Computed values

[rVV10] CO2 [Pnma], under 3 GPa pressure: cell volume per atom = 11.9 Å3/atom [experimental value: CO2 (Pa-3) at ambient pressure: volume = 14.82 Å³/atom (150 K, diffraction)]
[MS-PBEl] ordered Ta3Al0.5Ga0.5 [P-4m2] (remark: doubtful: it includes the strain energy of another functional's geometry): formation energy = -0.12 eV atom⁻¹
[r²SCAN] Ir2AlIn [P-3m1]: crystallographic density Dx = 14.31 g/cm^3, nearest-neighbor distance averaged over all atoms = 2.575 Å, cell length a = 4.396 Å, average of the 14 shortest interatomic distances from the Ir site = 2.890 Å
[TASK] KFeO3 [R-3]: maximum local spin moment = 2.780 Bohr magnetons